Calculated properties

compound  symmetry  system  functional  result  expt.
Ga3AlP3As  R3m  -  HISS+SOC  calculated smallest direct gap 2.703 eV  -
monoclinic aluminum niobate  -  -  HSE06  calculated smallest direct gap 5.366 eV  -
tetragonal SnIn2ZnN4  I-4  -  revPBE0  calculated smallest direct gap 1.409 eV  -
ScGa2AlN4  P2/m  on the lattice of ScIn2AlN4  HSE06  calculated smallest direct gap 2.097 eV  -
In2GaAlSe4  C2  -  HISS  calculated smallest direct gap 2.450 eV  -
orthorhombic Y2SSe2  Immm  cell parameters taken from Sc2SSe2  HSE06  calculated smallest direct gap 1.702 eV  -
tetragonal CuAg3Cl4  I-42m  under biaxial strain of +1.2% in the (100) plane  HSE06  calculated smallest direct gap 2.161 eV; energy relative to the unstrained cell 0.333 meV/atom; mean in-plane stress, positive in tension 0.168 GPa  -
YInSc2Al2N6  Cm  -  DD-RSH-CAM  calculated smallest direct gap 2.909 eV  -
monoclinic potassium sodium niobate  Pm  -2.25% (001) biaxial strain, out-of-plane dimension fixed  HSE06  calculated smallest direct gap 4.090 eV  -
MgZnO2  P4/mmm  +1% uniaxial strain along [110]  PBEsol  calculated smallest direct gap 2.820 eV  MgZnO2 (alloy, P63mc): band gap = 4.5 eV (film)
tetragonal Pt2TiZrSi2  P-4m2  -2.4% (100) biaxial strain, out-of-plane dimension fixed  PBEsol  calculated smallest direct gap 1.107 eV  -
Ga3AlAsSb3  Pmm2  -1.2% biaxial strain in the (100) plane  HSE06  calculated smallest direct gap 1.099 eV; energy relative to the unstrained cell 2.955 meV/atom; mean in-plane stress, positive in tension -1.476 GPa  -
orthorhombic cadmium metaborate  Cccm  ε = +1.6% along [100], all other strain components zero  r2SCAN  calculated smallest direct gap 3.730 eV  -
tetragonal CuRbCs4O2Te  P4/mmm  +1.12% shear, axes [110] and [001]  HSE06  calculated smallest direct gap 1.977 eV; energy relative to the unstrained cell 0.080 meV/atom; shear stress 0.062 GPa  -
tetragonal BiBaO2I  I4mm  -  evGW0@r²SCAN  calculated smallest direct gap 3.770 eV  -
post-perovskite magnesium metagermanate  -  -  TASK  calculated smallest direct gap 4.755 eV  MgGeO3 (Pbca): optical gap = 5.68 eV (polycrystal, 295 K, diffuse reflectance)
cubic AlPtTa  F-43m  uniaxially strained by -1.2% along [110]  r2SCAN  calculated smallest direct gap 0.662 eV  -
wurtzite InN  P63mc  -1.5% biaxial strain in the (10-10) plane  mTASK  calculated smallest direct gap 0.443 eV  unstrained InN (P63mc): band gap = 0.7 eV (300 K, direct)
rhombohedral TaLaSr2O6  R-3  cell parameters taken from Ca2LaTaO6  CAM-B3LYP  calculated smallest direct gap 8.884 eV  -
rhombohedral Lu4Ba3O9  R3  -  HSE06  calculated smallest direct gap 4.999 eV  band gap = 5.64 eV (powder, diffuse reflectance)
monoclinic Sc2Sr2O2S3  C2/m  -  HSE06  calculated smallest direct gap 3.323 eV  -
chalcopyrite SnMgP2  -  ε = +3.6% along [110], all other strain components zero  HLE16  calculated smallest direct gap 1.536 eV  -
monoclinic HfPb2GeN4  Cm  -  HSE06  calculated smallest direct gap 3.169 eV; hole mass (harmonic mean over directions) 0.754 m_e  -
rhombohedral Ga4InP2As3  R3m  -  DD-r²SCANH  calculated smallest direct gap 1.455 eV  -
cubic PbZr3Ba4O12  Im-3m  -  BEEF-vdW  calculated smallest direct gap 2.011 eV  -
monoclinic LiNa3Cs2AsP  Pm  -  HSE06  calculated smallest direct gap 0.956 eV  -
hexagonal MoMgN2  P63/mmc  -  PBE0-1/3  calculated smallest direct gap 3.501 eV  -
rhombohedral Al4GaP4Sb  R3m  -  TASK  calculated smallest direct gap 0.967 eV  -
orthorhombic AuRb2Cl  Cmcm  ε = +2.4% along [010], all other strain components zero  r2SCAN  calculated smallest direct gap 0.670 eV  -
trigonal SnSi3  P3m1  -  HSE12s  calculated smallest direct gap 0.610 eV  -
tetragonal MgCaSF2  P4mm  cell parameters taken from SrMgSF2  PBEsol  calculated smallest direct gap 3.125 eV  -
trigonal Sc2H2IBr3  P3m1  -  HSE06+D3(BJ)  calculated smallest direct gap 3.150 eV  -